formula  space group  system  functional  remark  result  measured
copper chromium disulfide (CuCrS2)  R3m, #160  +2% (0001) biaxial strain  hybrid DFT (HSE06)  -  net magnetization 0.8 μB per atom  -
BiRuAl2S6  R3, #146  under 5 GPa  DFT-PBE  -  mean density of states in a window of roughly ±0.2 eV centred on EF 0.461 states/eV per atom  -
alpha-germanium telluride  R3m, #160  -  revPBE  -  lowest Γ-point phonon frequency excluding acoustic modes (imaginary reported as negative) 121.8 cm-1  -
zirconium molybdate (ZrMo2O8)  P-3m1, #164  -1.5% (0001) biaxial strain  PBE+D3(BJ)  -  mean high-frequency relative permittivity 3.969; mean long-wavelength refractive index 1.992; ne − no -0.151  -
NbRuRhCo  Pmmm, #47  +3% (001) biaxial strain  PET-OMat-S (machine-learned potential)  -  energy difference ΔE with respect to the unstrained lattice 26.57 meV/atom; mean in-plane normal stress in the tension-positive convention 9.805 GPa  -
Hg2SSe  P4/nmm, #129  using the Pb2SSe cell parameters  DFT-PBEsol  -  mean density of states in a window of roughly ±0.2 eV centred on EF 0.642 states/eV per atom  -
L10 iron platinum  P4/mmm, #123  -  DFT (LDA)  -  net magnetization 1.6 μB per atom  net moment 1.7 μB/atom
hafnium nitride (HfN)  P6_3/mmc, #194  uniaxially strained by +2.4% along [0001]  DFT-PBE  doubtful  average electron speed at the Fermi level 5.025 10⁵ m/s  -